First-principles data

crystal	space group	system	observed	method	remark	result
As1 Br2 Cd4 Sb1	I4̄	constrained to the Cd₄SbAsI₂ lattice	-	PBEsol	without LO-TO splitting	highest optical phonon frequency at Γ 215 cm^-1
ScCo4Zn	F-43m	+3% uniaxial strain along [111]	-	PBEsol	without LO-TO splitting	highest optical phonon frequency at Γ 373 cm^-1
Ba1 Cr1 F6	R3̄m	(0001) plane strained biaxially by -0.5%	-	LDA	-	calculated band gap 0.0 eV
Ga5AlP4Sb2	Pmm2	-	-	PBEsol	without LO-TO splitting	highest optical phonon frequency at Γ 409 cm^-1
CaPdSiN	P4/nmm	-	-	MS-PBEl	-	atomic volume 16 Å³ per atom
Cu2 In6 La1 Y1	Amm2	-	-	HSE06	-	atomic volume 23 Å³ per atom
Co3 Cu1 Ti4	Pmmm	under +3% shear between [100] and [010]	-	vdW-DF2	-	net magnetization 0.2 Bohr magnetons per atom
ordered CdS₀.₅Te₀.₅	R3m	-	-	HSE06	-	calculated band gap 0.9 eV
hafnium ditelluride	P6₃mc	external pressure of 6 GPa	-	HSE06+D3(BJ)	-	calculated band gap 0.0 eV
Cu1 In1 Ti1 Zn1	F4̄3m	-	-	BEEF-vdW	-	ΔH_f 0.0 eV/atom
β-vanadium(V) oxide	-	(001) plane strained biaxially by +1.2%	unstrained V2O5 (Pmmn): smallest direct gap 2.3 eV (powder, diffuse reflectance)	HSE06+D3(BJ)	-	calculated direct gap E_g,dir 3.347 eV; E_strained − E_unstrained 2.449 meV/atom; mean in-plane normal stress in the tension-positive convention 2.864 GPa
B1 Ir2	P6₃/mmc	-	-	HSE06	-	ΔH_f -0.2 eV/atom